Simulation summary

When Sn3GeO4 (Cm) (pressurized to 2 GPa) is calculated with rev-vdW-DF2, the volume is 16.1 Å³/atom.
We ran LDA on Al2PAs (P3m1) and found that its volume is 21.1 Å³/atom.
We ran GGA-PBEsol on GeSiO4 (Cmmm) (biaxial ε∥ = +1.5%, (001) plane) and found that its volume is 8.8 Å³/atom.
Experimentally, Th3Si2 (P4/mbm) has a volume of 25.50 Å³/atom (diffraction). We ran SevenNet-l3i5 (machine-learned potential) on Th3Si2 (thorium silicide) (P4/mbm) and found that its volume is 25.6 Å³/atom.
When MgHfO3 (magnesium hafnate) (I4/mcm) is calculated with MACE-MPA-0 (machine-learned potential), the volume is 12.4 Å³/atom.
When Cd3Ga2SnO8 (cadmium gallium tin oxide) (Cm) is calculated with SevenNet-0 (machine-learned potential), the volume is 13.4 Å³/atom.
As measured, GaAs (F-43m) has a volume of 22.59 Å³/atom (diffraction). When wurtzite gallium arsenide (P63mc) is calculated with rSCAN, the volume is 22.9 Å³/atom.
When NiInSi (I4mm) is calculated with GGA-PBEsol, the volume is 15.6 Å³/atom.
When Ti4H5 (titanium hydride) (P-42m) (biaxial ε∥ = +3%, (001) plane) is calculated with GGA-PBE, the volume is 9.3 Å³/atom.
We ran GGA-PBEsol on TiMoSi (titanium molybdenum silicide) (F-43m) and found that its volume is 17.2 Å³/atom.
We ran GGA-PBEsol on intermetallic AlW3 (Fm-3m) and found that its volume is 15.4 Å³/atom.
When ReMn5Pt2 (Amm2) (-2.4% uniaxial strain along [001]) is calculated with MACE-MPA-0 (machine-learned potential), the volume is 13.5 Å³/atom.
When YSc3InN5 (Imm2) is calculated with r²SCAN, the volume is 12.4 Å³/atom.
When InGaAs2 (indium gallium arsenide) (Cm) (-2.4% uniaxial strain parallel to [100]) is calculated with MACE-MPA-0 (machine-learned potential), the volume is 26.5 Å³/atom.
In the lab, unstrained KMgF3 (Pm-3m) shows a volume of 12.67 Å³/atom (diffraction). When cubic perovskite potassium magnesium fluoride (biaxial ε∥ = +0.5%, (110) plane) is calculated with GGA-PBE, the volume is 13.3 Å³/atom.
We ran GGA-PBEsol on CuIn3As2Se2 (P-4m2) and found that its volume is 26.1 Å³/atom.
Experimentally, Sr2Bi (I4/mmm) has a volume of 36.98 Å³/atom (diffraction). When intermetallic Sr2Bi (I4/mmm) is calculated with GGA-PBEsol, the volume is 37.9 Å³/atom.
When MgZn2O3 (magnesium zinc oxide) (Cm) (+1% uniaxial strain parallel to [010]) is calculated with MACE-MPA-0 (machine-learned potential), the volume is 12.3 Å³/atom.
Experiment gives BaSe2 (C2/c) a volume of 33.10 Å³/atom (diffraction). We ran PET-OMAD-S+D3(BJ) (machine-learned potential) on BaSe2 (barium diselenide) (I4/mmm) and found that its volume is 29.3 Å³/atom.
Experimentally, TiCu (P4/nmm) at ambient pressure has a volume of 14.22 Å³/atom (diffraction). When γ-TiCu (pressurized to 4 GPa) is calculated with GGA-PBE, the volume is 14.0 Å³/atom.
In the lab, HgTe (F-43m) shows a volume of 34.01 Å³/atom (diffraction). We ran PBEsol+D3(BJ) on zinc-blende mercury telluride and found that its volume is 34.3 Å³/atom.
Measurements on Sr2CrO4 (Pna21) find a volume of 14.80 Å³/atom (diffraction). When alpha-Sr2CrO4 (I4/mmm) is calculated with GGA-PBE, the volume is 13.2 Å³/atom.
We ran PBE+D3(BJ) on Cu2PbP2Cl2 (Fmm2) and found that its volume is 22.0 Å³/atom.
We ran GGA-PBEsol on intermetallic CuAl3 (R-3m) and found that its volume is 14.8 Å³/atom.
We ran r²SCAN on YLu2ScO6 (yttrium lutetium scandium oxide) (R3) (biaxial ε∥ = -1%, (11-20) plane) and found that its volume is 14.1 Å³/atom.
We ran PET-OMat-S (machine-learned potential) on MnCuTe2 (P-3m1) and found that its volume is 21.9 Å³/atom.
As measured, unstrained ZnO (P63mc) has a volume of 11.80 Å³/atom (diffraction). When ZnO (zinc oxide) (biaxial ε∥ = +1.5%, (0001) plane) is calculated with MACE-MPA-0 (machine-learned potential), the volume is 12.6 Å³/atom.
When intermetallic Co9Rh (Amm2) is calculated with GGA-PBE, the volume is 11.3 Å³/atom.
In experiments on unstrained SiC (27-layer polytype, R3m), the volume is 10.34 Å³/atom (diffraction). When 27R-silicon carbide (biaxial ε∥ = +1%, (0001) plane) is calculated with Tersoff (force field), the volume is 10.0 Å³/atom.
We ran GGA-PBE on Nb2CN (C2/m) (biaxial ε∥ = -3%, (001) plane) and found that its volume is 10.6 Å³/atom.
As measured, NiSi2 (Fm-3m) at ambient pressure has a volume of 13.17 Å³/atom (diffraction). When CaF2-type nickel disilicide (pressurized to 9 GPa) is calculated with GGA-PBEsol, the volume is 12.4 Å³/atom.
We ran SevenNet-0 (machine-learned potential) on intermetallic Ni3AgIn2 (I4mm) and found that its volume is 16.3 Å³/atom.